DFT results

* K2Na(BF4)3 in P213, No. 198: r2SCAN+rVV10 volume 15.3 Å³ per atom
* perovskite KMgF3: r2SCAN+rVV10 volume 12.4 Å³ per atom [measured: volume 12.67 Å³/atom (diffraction)]
* Te3Cl2 in P21/c, No. 14: r2SCAN+D4 volume 31.5 Å³ per atom [measured: volume 30.26 Å³/atom (diffraction)]
* LiSnP in P3m1, No. 156: r²SCAN volume 22.8 Å³ per atom
* TlCrGeS4 in P2/m, No. 10: r²SCAN volume 23.2 Å³ per atom
* SrScSiH in P-6m2, No. 187: HSE volume 20.8 Å³ per atom
* Sr2Au2GeSi in P-6m2, No. 187: r²SCAN volume 24.9 Å³ per atom
* LuOF in P21/c, No. 14: r²SCAN volume 13.3 Å³ per atom
* Sr2Pd in R-3m, No. 166: r²SCAN volume 39.3 Å³ per atom
* Ba2PtBi2 in Imm2, No. 44: GGA-PBE volume 35.6 Å³ per atom
* CsAu3 in Pmmm, No. 47: r²SCAN volume 33.6 Å³ per atom
* BaMoN2 in P4/nmm, No. 129: r²SCAN volume 16.5 Å³ per atom